crystal; space group; case; theory; remark; calculated VBM–CBM gap [eV]; lab value
In4GaAlAs6; P3m1; +1.6% biaxial strain in the (0001) plane; DFT-PBE; doubtful: the gap is so narrow that the bands may be crossed or inverted; 0.08; -
Ge4SSeTe2; Pm; (001) biaxial strain, ε = -1.6%; DFT-PBEsol; doubtful: the gap is so narrow that the bands may be crossed or inverted; 0.10; -
LaScB2O6; R-3; uniaxially strained by +1.5% along [11-20], zero transverse strain; SCAN; -; 5.24; -
ZnBi2Te4; -; sheet, +3.6% biaxial strain in its plane; DFT-PBEsol; -; 0.49; -
ordered Zr0.5Ti0.5Si; Pmmn; P = 8 GPa; DFT (LDA); -; 0.00; -
Sc4N3F3; C2; -; DFT-PBEsol; -; 1.85; -
Ta2W2Mo; Fmm2; -2.4% [001] uniaxial strain; DFT-r2SCAN; -; 0.00; -
Mn3CuZn4; Im-3m; -3% biaxial strain in the (111) plane; DFT-PBEsol; -; 0.00; -
AgSbTi2O6; R3; -; DFT-r2SCAN; -; 2.52; -
ordered Hf0.5Zr0.5O2; P2_1/m; -1% [100] uniaxial strain; DFT-PBEsol; -; 4.11; -
TaNbAsP; Cm; +1.2% [010] uniaxial strain; DFT-r2SCAN; -; 0.00; -
scandium sesquioxide; R3m; +1% [1-100] uniaxial strain; DFT-PBEsol; -; 2.92; unstrained Sc2O3 (cubic, Ia-3): band gap = 6.0 eV
cubic boron monoarsenide; F-43m; sheared by +1.12% between the [110] and [001] axes; DFT-HSE06; -; 1.86; unstrained BAs (cubic, F-43m): band gap = 1.81 eV
CoNiSi4; R-3m; +1.5% [0001] uniaxial strain; DFT (LDA); -; 0.00; -
MoSSe; P-3m1; -; DFT-r2SCAN; -; 0.68; MoSSe (P3m1): optical gap = 1.68 eV (film, 1 layer, photoluminescence)
Zr4MoN5; R-3m; -; PW91; -; 0.00; -